With PET-MAD-S 1.6+D3(BJ) (machine-learned potential), we obtain for rhombohedral Al$_4$P$_3$Sb (R3m) (+2% axial strain in the [0001] direction) a volume of 22.4 Å³/atom.
Calculations on orthorhombic Ba$_2$HfO$_9$SrTi$_2$ (Cmmm) ((001)-plane biaxial strain: -1%) with r2SCAN meta-GGA yield an energy relative to the unstrained cell of 3.348 meV/atom and a mean in-plane stress, positive in tension of -3.908 GPa.
With GGA-PBE, we obtain for tetragonal BaIn$_2$Ni$_4$Si$_4$ (I$\bar{4}$2m) a net moment of 0.00 μB/atom.
Calculations on a sheet of AgBP2S6 (+1.5% biaxial strain in its plane) with GGA-PBEsol yield a mean electron mass of 0.65 m_e.
With PET-OMat-S (machine-learned potential), we obtain for rhombohedral AlInO$_3$ (R3c) a volume of 10.5 Å³/atom.
With GGA-PBEsol, we obtain for rhombohedral C$_2$N$_3$Nb$_5$ (R$\bar{3}$m) ((0001)-plane biaxial strain: +2.4%) a density of states within about 0.2 eV of the Fermi level of 0.443 states/eV per atom, an energy relative to the unstrained cell of 18.15 meV/atom and a mean in-plane stress, positive in tension of 11.45 GPa.
Calculations on monoclinic AsGa$_3$PSb (Cm) with PET-OMat-S (machine-learned potential) yield a lowest optical phonon at the zone centre (negative if imaginary) of 64.49 cm⁻¹.
With PBE+D3(BJ), we obtain for W2Mo2S3Se5 (Pm) (-2.4% biaxial strain in the (001) plane) a lattice constant a of 5.454 Å, a lattice constant b of 3.154 Å, a lattice constant c of 12.68 Å, a density of 7.996 g/cm³, a mean distance to the nearest neighbour of 2.441 Å and a shortest distance from W to its first shell of neighbours of 2.386 Å.
When Ba0.5Sr0.5TiO3 (alloy, Pm-3m) is measured, the optical gap is 3.2 eV (film, spin-coated at 8000 rpm on Si(100), annealed 850 C, reflectance Tauc plot). Calculations on rhombohedral BaO$_6$SrTi$_2$ (R3m) with HSEsol yield a calculated band gap of 3.45 eV.
Calculations on hexagonal Fe$_6$Ge$_3$LuSi$_3$ (P$\bar{6}$m2) (AFM, alternating (0001) planes) with GGA-PBEsol yield a net moment of 0.00 μB/atom.
Calculations on orthorhombic BTi (Pnma) ((001)-plane biaxial strain: +1%) with GGA-PBEsol yield a density of states within about 0.2 eV of the Fermi level of 0.502 states/eV per atom, an energy relative to the unstrained cell of 2.806 meV/atom and a mean in-plane stress, positive in tension of 5.316 GPa.
Calculations on rhombohedral InN$_2$Sc (R$\bar{3}$m) (+0.75% axial strain in the [0001] direction) with GGA-PBE yield a lowest optical phonon at the zone centre (negative if imaginary) of 120.8 cm⁻¹ and a mean electronic relative permittivity of 9.289.
Calculations on tetragonal Fe$_{13}$Mn$_3$ (P4/mmm) with GGA-PBE yield a net moment of 1.94 μB/atom.
Experimentally, NbIr3 (Pm-3m) has a volume of 14.75 Å³/atom (diffraction). With GGA-PBE, we obtain for NbIr3 (Pm-3m) a volume of 15.1 Å³/atom.
With r2SCAN meta-GGA, we obtain for cubic BiO$_6$Pb$_2$Sc (Fm$\bar{3}$m) (using the ScPb$_2$TaO$_6$ cell parameters) (remark: doubtful) a hole mass (harmonic mean over directions) of 0.882 m_e.
With r2SCAN meta-GGA, we obtain for tetragonal Co$_3$Fe$_2$Ni$_3$ (P$\bar{4}$m2) a density of states within about 0.2 eV of the Fermi level of 0.663 states/eV per atom, a spin polarisation near the Fermi level of -61.58 % and a largest spin moment on one atom of 3.032 μB.
Calculations on orthorhombic CdPb$_3$Sn$_2$Te$_6$ (Amm2) ((100)-plane biaxial strain: -2%) with GGA-PBE yield a lattice constant a of 6.472 Å, a lattice constant b of 6.327 Å, a lattice constant c of 18.88 Å, a density of 7.461 g/cm³, a mean distance to the nearest neighbour of 3.092 Å and a shortest distance from Te to its first shell of neighbours of 2.998 Å.
With EAM (force field), we obtain for rhombohedral AgAl$_3$Ni (R3m) (remark: without LO-TO splitting) a top optical phonon of 290 cm-1.
Calculations on hexagonal AlB$_2$ (P6/mmm) ((10$\bar{1}$0)-plane biaxial strain: +2.25%) with WC (remark: doubtful) yield a density of states within about 0.2 eV of the Fermi level of 0.132 states/eV per atom.
With rev-vdW-DF2, we obtain for Mo2STe3 (Imm2) (-0.5% biaxial strain in the (010) plane) a volume of 23.5 Å³/atom.
Experiment gives NaNbO3 (orthorhombic, Pbcm) a density of 4.55 g/cm³. With GGA-PBEsol, we obtain for rhombohedral NaNbO$_3$ (R3m) a lattice constant a of 5.567 Å, a lattice constant c of 6.884 Å, a density of 4.419 g/cm³, a mean distance to the nearest neighbour of 2.004 Å, a shortest distance from Na to its first shell of neighbours of 2.524 Å and a longest distance from Na to its first shell of neighbours of 2.524 Å.
Calculations on monoclinic NbW$_6$ (C2/m) ((001)-plane biaxial strain: +2%) with GGA-PBE yield a calculated band gap of 0.00 eV.
With GGA-PBE, we obtain for orthorhombic La$_2$NiO$_4$ (Fmmm) (applied [110]–[001] shear of +1.5%) a mean distance to the nearest neighbour of 2.138 Å, a shortest distance from La to its first shell of neighbours of 2.333 Å and a longest distance from La to its first shell of neighbours of 2.817 Å.
Calculations on CsCl-type RhY with PET-OMat-S (machine-learned potential) yield a shear modulus (Hill average) of 43.59 GPa, a Young's modulus (Hill average) of 115.1 GPa, an elastic constant C11 of 189.6 GPa, an elastic constant C12 of 65.04 GPa, an elastic constant C44 of 34.22 GPa and a Poisson's ratio (Hill average) of 0.320.
Calculations on tetragonal Hf$_2$KO$_6$Sc (I$\bar{4}$2m) with PBE+U yield a calculated smallest direct gap of 3.272 eV.
With GGA-PBEsol, we obtain for an atomically thin sheet of GaIn$_2$Se$_4$ (under an in-plane biaxial strain of +1.5%) a mean distance to the nearest neighbour of 2.576 Å, a height between the outermost atoms of 10.03 Å, a shortest distance from Ga to its first shell of neighbours of 2.437 Å and a longest distance from Ga to its first shell of neighbours of 2.537 Å.
Experimentally, IrTe2 (C2) has a volume of 23.77 Å³/atom (100 K, diffraction). Calculations on monoclinic IrTe$_2$ (C2/m) with PET-MAD-S 1.6 (machine-learned potential) yield a volume of 24.4 Å³/atom.
With DFT-LDA, we obtain for tetragonal O$_8$Ti$_3$Zr (P$\bar{4}$m2) (+2.4% (001) biaxial strain, out-of-plane dimension fixed) a calculated smallest direct gap of 1.944 eV.
With PET-OMat-S (machine-learned potential), we obtain for tetragonal Al$_5$NiTa$_2$Ti$_2$ (P4mm) (remark: without LO-TO splitting) a top optical phonon of 338 cm-1.
With HSE06 hybrid DFT, we obtain for La2GaAlO6 (R-3) a calculated band gap of 5.92 eV.
With PET-OMat-S (machine-learned potential), we obtain for hexagonal Lu$_2$O$_3$ (+1.5% (0001) biaxial strain, out-of-plane dimension fixed) an energy relative to the unstrained cell of 7.220 meV/atom and a mean in-plane stress, positive in tension of 5.796 GPa.
Calculations on tetragonal Al$_6$TiW (P4/mmm) with GGA-PBEsol yield an energy of formation of -0.28 eV/atom.